Calculated properties

Formula; Symmetry; System; Functional; Remark; Result; lab value
A15 V3Sn; Pm-3n; +0.5% biaxial strain parallel to (001); r2SCAN; -; softest optical mode frequency at q = 0 (negative if unstable) 92.52 1/cm; -
orthorhombic Ca3Te2Se; Immm; -; SevenNet-l3i5 (machine-learned potential); without LO-TO splitting; highest optical phonon frequency at Γ 174 1/cm; -
Hf3BN2; Immm; -1.5% biaxial strain in the (001) plane; LDA; -; density of states within about 0.2 eV of the Fermi energy 0.247 states/eV per atom; -
orthorhombic Na2Pt3Se4; Fmmm; -; vdW-DF3-opt2; doubtful: it relaxed to a cell whose proportions differ from the given one's by over 8%; calculated band gap 0.00 eV; -
hexagonal Zr5Zn; P-62m; [1-100]–[11-20] shear strain: +2.25%; v2-sregTM; -; density of states within about 0.2 eV of the Fermi energy 0.953 states/eV per atom; -
Ga2TeS; P63mc; +1.6% biaxial strain in the (0001) plane; v2-sregTM; -; calculated minimum direct energy gap 1.029 eV; -
trigonal BaRhPO6; P312; -; HSE06; without LO-TO splitting; highest optical phonon frequency at Γ 775 1/cm; -
orthorhombic Ba2Pd2SiGe5; Amm2; [010]–[100] shear strain: +3.6%; PBEsol; -; softest optical mode frequency at q = 0 (negative if unstable) 82.82 1/cm; -
hexagonal Ti2Se; P63/mmc; -1.2% biaxial strain parallel to (0001); r2SCAN; -; softest optical mode frequency at q = 0 (negative if unstable) 99.07 1/cm; -
rhombohedral Ga3AlN3Sb; R3m; -; PBEsol; doubtful; density of states within about 0.2 eV of the Fermi energy 0.167 states/eV per atom; -
monoclinic MgPb2HgTe4; P2/m; -; PET-OMat-S (machine-learned potential); -; formation energy per atom -0.39 eV atom⁻¹; -
cubic Cd6Ga2N; Fm-3m; -; PBEsol; -; mean atomic volume 19.3 A^3/atom; -
InAlS3; R3c; -; HSE06; -; calculated band gap 2.57 eV; -
cubic K2GeH6; Fm-3m; constrained to the K2SiH6 lattice; r2SCAN0; -; calculated minimum direct energy gap 3.445 eV; -
tetragonal Ga4AsPSb2; I-4; +0.5% [100] uniaxial strain; PBEsol; -; "elastic strain energy 0.138 meV per atom; longitudinal stress in uniaxial tension (+) or compression (−) 0.361 GPa"; -
L10 FePt; P4/mmm; -; HSE06; -; formation energy per atom -0.54 eV atom⁻¹; formation enthalpy -45.9 kJ/mol, or -0.238 eV per atom (give or take 0.02)